Simulation summary

TlSe (thallium monoselenide) [Pm-3m, no. 221] / LDA (VWN) / calculated energy gap: 0.00 eV; vs measured: TlSe (I4/mcm): band gap = 0.74 eV (298 K)
MoVS4, sheet, uniaxial strain ε_yy = +0.8%, y in-plane and ⊥ shortest lattice vector / DFT-PBEsol / calculated energy gap: 0.00 eV
Pb4S3Se [Cmmm, no. 65], under biaxial strain of +1.5% in the (001) plane / DFT-HSE06 / calculated energy gap: 0.85 eV
TiSiC2 [P3m1, no. 156], under biaxial strain of +1.6% in the (11-20) plane / DFT-HSE06 / calculated energy gap: 1.71 eV
Ga3AlN4 [P-4m2] / HSE06@PBE / calculated energy gap: 3.57 eV; vs measured: Ga3AlN4 (alloy, P63mc): band gap = 3.95 eV (film, 106 nm, 300 K, spectroscopic ellipsometry)
Sn2SiGeO8 [Immm, no. 71] / PBE0@PBE / calculated energy gap: 3.61 eV
Sr2H2ClBr [P4mm, no. 99] / GW (G0W0@LDA) / calculated energy gap: 5.93 eV
Pt2AgNiSi4 [Pm, no. 6] / DFT-PBEsol / calculated energy gap: 0.00 eV
1T-HfSe2 [P-3m1] / PBEsol0 / calculated energy gap: 1.60 eV; vs measured: band gap = 1.13 eV (1T octahedral layered)
Rb2AgBiCl6 (rubidium silver bismuth chloride) [P4/mmm, no. 123] / SCAN / calculated energy gap: 0.00 eV
GeSi3O8 [Cmmm, no. 65] / GW (G0W0@PBE) / calculated energy gap: 6.63 eV
AlBSb2 [P-6m2] / DFT-HSE06 / calculated energy gap: 0.00 eV
GeSi2O6 [C2, no. 5], uniaxial strain ε = +2% along [001] / DFT-r2SCAN / calculated energy gap: 5.55 eV
Nb2CSi [Pmc21, no. 26] / RPBE / calculated energy gap: 0.00 eV
Sb2S3 (antimony trisulfide) [R-3m, no. 166], under biaxial strain of -1% in the (0001) plane / PBE+D3(BJ) / calculated energy gap: 0.24 eV; vs measured: unstrained Sb2S3 (stibnite, Pnma): band gap = 1.72 eV
Hf2TiNb3N6 [P3m1], -1.5% uniaxial strain along [11-20] / DFT (LDA) / calculated energy gap: 0.00 eV
Sr3PbF8 [Cmmm, no. 65] / HSE06@PBE / calculated energy gap: 6.55 eV
wurtzite SiGe [P63mc], -1% uniaxial strain along [1-100] / GW (G0W0@PBEsol) / calculated energy gap: 0.74 eV; vs measured: Si0.5Ge0.5 (alloy, amorphous): optical gap = 1.43 eV (film, hydrogenated a-Si,Ge:H, about 50 at.% Ge, magnetron sputtered, Tauc plot)
WO3 (tungsten trioxide) [Pbca, no. 61] / HSE06@PBE / calculated energy gap: 3.02 eV; vs measured: WO3 (P21/c): band gap = 2.8 eV (approximate)
Cd2STe [P3m1, no. 156] / MS2 / calculated energy gap: 0.38 eV
BaCaTi2O6 [P4/mmm, no. 123] / HSE03 / calculated energy gap: 2.90 eV
Sr3ZrTi2O9 [P4/mmm, no. 123], under biaxial strain of +3% in the (001) plane / DFT-PBE / calculated energy gap: 1.67 eV
Na3RbF4 [Cmmm, no. 65], Imma ordering, 42% unlike pairs / DFT (LDA) / calculated energy gap: 5.04 eV
V2NiGaN [P4/mmm, no. 123] / BLYP / calculated energy gap: 0.00 eV